First-principles data

* BaO9Pb3Sr2 (P-3m1), keeping the BaSr2Ti3O9 lattice: HSE06 calculated band gap 1.3 eV
* MoNbSi6W (Fmm2): rev-vdW-DF2 calculated band gap 0.0 eV
* ordered In0.5Al0.5P0.5Sb0.5 (Pmm2), under uniaxial strain of -1% in the [001] direction: GW (G0W0@LDA) calculated band gap 0.6 eV
* cubic O3PbZr: HSE06@PBE calculated band gap 3.5 eV
* stannite-type Cu2GeTe4Zn, (001) in-plane biaxial strain of +1%, no out-of-plane cell relaxation: PBEsol calculated band gap 0.0 eV
* cubic perovskite O3SrTi, at a pressure of 3 GPa: PBEsol calculated band gap 1.8 eV [measured: O3SrTi (perovskite, Pm-3m) at ambient pressure: band gap 3.3 eV]
* ordered Mg0.5Zn0.5O (P-4m2): rSCAN calculated band gap 2.5 eV [measured: Mg0.5Zn0.5O (alloy): band gap 4.5 eV (film)]
* ordered AlP0.5As0.5 (P-4m2), (001) in-plane biaxial strain of +1.2%: HSE06@PBE calculated band gap 2.0 eV
* InGa2N3 (Cm), -3% uniaxial strain along [010], other dimensions held: HSE06@PBE calculated band gap 1.8 eV
* moschelite (HgI) (I4/mmm): PBEsol+D3(BJ) (remark: doubtful: it relaxed to a cell whose proportions differ from the given one's by over 8%) calculated band gap 0.1 eV [measured: band gap 2.37 eV (at 300 K, by optical absorption, on a single crystal)]
* zinc-blende SrO (F-43m): GW (G0W0@PBE) calculated band gap 3.9 eV [measured: SrO (Fm-3m): band gap 5.7 eV]
* W2SSe3, sheet: RPBE calculated band gap 1.7 eV